Computed values

GaTe (space group C2/m, #12); r2SCAN+rVV10 (remark: without LO-TO splitting); maximum zone-center phonon frequency (no LO-TO splitting) 285 1/cm [expt.: GaTe (monoclinic layered, C2/m): highest zone-centre phonon = 280 cm⁻¹ (300 K, Raman spectroscopy)]
SnZrS3 (space group Pnma, #62), p-type conduction; HSE06 + spin-orbit coupling; thermopower at 300 K for a doping level of 1e+18 cm⁻³ 501 uV/K; thermopower at 300 K for a doping level of 1e+19 cm⁻³ 305 uV/K; thermopower at 300 K for a doping level of 1e+20 cm⁻³ 128 uV/K; thermopower at 300 K for a doping level of 1e+21 cm⁻³ 28 uV/K